Simulation summary

Within HSE, Li4 P1 Rb2 Sb1 (Pmm2, orthorhombic) (using the Cs2Li4PSb cell parameters) is found to have a mean distance to the nearest neighbour of 2.821 Å and a mean distance from the Rb site to its first shell of neighbours of 4.043 Å.
Ag1 As2 Co1 Pd2 (P-4m2, tetragonal) was studied in HSE (remark: doubtful), where its formation energy equals -0.13 eV/atom.
Ag1 Hf2 Pd1 (P4/mmm, tetragonal) was studied in MACE-MPA-0 (machine-learned potential) (remark: without LO-TO splitting), where its highest zone-center phonon equals 116 cm-1.
Within HSE, Na2CuAsS4 (I-42m) is found to have a theoretical smallest direct gap of 1.927 eV.
TiCu2Al (F-43m) (on the lattice of TiCu2Ga) was studied in HSE, where its theoretical band gap equals 0.00 eV.
Within rSCAN, TaNb2B6 (R-3m) is found to have a volume of 9.2 Å³/atom.
Al1 Cu1 La1 (P4/nmm, tetragonal) was studied in GGA-PBEsol, where its lowest optical phonon at the zone centre (negative if imaginary) equals 86.96 cm⁻¹, its resistivity from phonons at 300 K (in the basal plane) equals 37.20 μΩ cm, its resistivity from phonons at 300 K (along c) equals 75.04 μΩ cm, its electron-phonon coupling constant λ equals 0.698 and its electrons' mean free path at 300 K equals 3.332 nm.
Within LDA, Mg5 Se4 Te1 (R3m, rhombohedral) is found to have a volume of 26.7 Å³/atom.
Experiment gives SrGa2O4 (P21/c) a static permittivity of 9.2 (ceramic, microwave frequency, sintered at 1275 C). Within GGA-PBEsol, SrGa2O4 (Fd-3m) is found to have a static dielectric constant of 12.7.
Experiment gives unstrained Si (Ia-3) a thermal conductivity of 20 W/(m K) (polycrystal, 300 K, measured total). Within r²SCAN, BC8 elemental silicon ((110) in-plane biaxial strain of +1%) (remark: metallic, and in good metals electrons carry most of the heat; the lattice part leaves out scattering by electrons, so may be too high) is found to have a mean lattice thermal conductivity at 300 K of 36.38 W/(m K) and a mean lattice thermal conductivity at 300 K with a single isotope of each element of 37.63 W/(m K).
Within GGA-PBEsol, Ag1 Li2 Na1 O4 Zr1 (Cm, monoclinic) (remark: doubtful: the cell and its end members may not have kept one structure) is found to have an energy of mixing from Na2Li2ZrO4 and Ag2Li2ZrO4 in the C2/m structure of 3.609 meV/atom.
Ir3 Sc1 (Pm-3m, cubic) (using the VIr3 cell parameters) was studied in HSE, where its density of states within about 0.2 eV of the Fermi level equals 0.638 states/eV per atom and its mean Fermi velocity equals 6.101 10⁵ m/s.
Pd2CuSn4 (R-3m) was studied in LDA, where its formation energy equals -0.30 eV/atom.
Within HSE, Y3PdHg2 (P-3m1) is found to have a lowest optical phonon at the zone centre (negative if imaginary) of 29.15 cm⁻¹.
Al2 Br1 Cl1 Te2 (Cm, monoclinic) was studied in HSE06+D3, where its volume equals 33.9 Å³/atom.
Al5 P1 Sb4 (I-4, tetragonal) was studied in PET-OMAD-S (machine-learned potential) (remark: without LO-TO splitting), where its highest zone-center phonon equals 388 cm-1.
Within vdW-DF-cx, Ba2 Ir1 O6 Zn1 (Fm-3m, cubic) ((001) in-plane biaxial strain of -1%) (remark: not the ground state) is found to have a magnetic moment of 0.26 μB/atom.
Ge1 Si1 Ti1 (C2/m, monoclinic) was studied in LDA, where its density of states within about 0.2 eV of the Fermi level equals 0.540 states/eV per atom.
Within r2SCAN+D4, Ba1 O6 Se2 Sr1 (R-3, rhombohedral) is found to have a theoretical smallest direct gap of 5.002 eV.
Within HSE12+SOC, Cu1 Hf1 Zr1 (P4/mmm, tetragonal) (using the HfTiCu cell parameters) is found to have a theoretical band gap of 0.00 eV.
Experiment gives unstrained MnCo2Sn (L2_1, Fm-3m) an ordered moment of 4 μB (for Mn). MnCo2Sn (Fm-3m) (+3% uniaxial strain along [110], other dimensions held) was studied in r2SCAN+rVV10, where its density of states within about 0.2 eV of the Fermi level equals 0.488 states/eV per atom, its mean Fermi velocity equals 4.474 10⁵ m/s, its spin polarisation near the Fermi level equals 5.87 %, its largest spin moment on one atom equals 3.494 μB, its energy relative to the unstrained cell equals 11.06 meV/atom and its uniaxial stress, positive in tension equals 8.750 GPa.
Ag1 Ge1 Hf1 (P-6m2, hexagonal) was studied in PBEsol+SOC, where its formation energy equals -0.27 eV/atom.
Ca1 Hf2 O6 Pb1 (Imm2, orthorhombic) ((100) in-plane biaxial strain of +1%) was studied in GGA-PBEsol, where its volume equals 13.4 Å³/atom.
Ni1 Sc3 (Immm, orthorhombic) was studied in BEEF-vdW, where its theoretical band gap equals 0.00 eV.
Within r²SCAN, SrCdH2O2F2 (Pm) is found to have a density of 4.358 g/cm³, a mean distance to the nearest neighbour of 1.521 Å, a lattice constant a of 4.976 Å, a lattice constant b of 3.658 Å, a lattice constant c of 5.695 Å and a β of the conventional cell of 90.86 °.
Al3 Cu1 Pd2 Zr3 (P-62m, hexagonal) was studied in optB88-vdW, where its volume equals 17.4 Å³/atom.
Within rVV10, Br2 Er1 H1 (P63/mmc, hexagonal) is found to have a volume of 22.1 Å³/atom.
As4 Ca3 Cd2 Cu2 (P-3m1, trigonal) was studied in GGA-PBEsol, where its bulk modulus equals 63 GPa.
F2 O6 P2 Ti1 (P-3m1, trigonal) ((0001) in-plane biaxial strain of -1.5%) was studied in optB88-vdW, where its theoretical smallest direct gap equals 2.494 eV.
Ag1 Pd1 Sn1 (Imm2, orthorhombic) was studied in GGA-PBEsol, where its formation energy equals -0.28 eV/atom.
silver hexathiohypodiphosphate (Imm2, orthorhombic) was studied in HSEsol, where its density of states within about 0.2 eV of the Fermi level equals 0.061 states/eV per atom, its shear modulus (Hill average) equals 17.46 GPa, its Young's modulus (Hill average) equals 47.94 GPa, its Poisson's ratio (Hill average) equals 0.373, its longitudinal speed of sound in a polycrystal equals 4.339 km/s and its transverse speed of sound in a polycrystal equals 1.954 km/s.
Within GGA-PBEsol, Nb5 Sn1 (Cmmm, orthorhombic) is found to have an elastic Debye temperature of 312.0 K.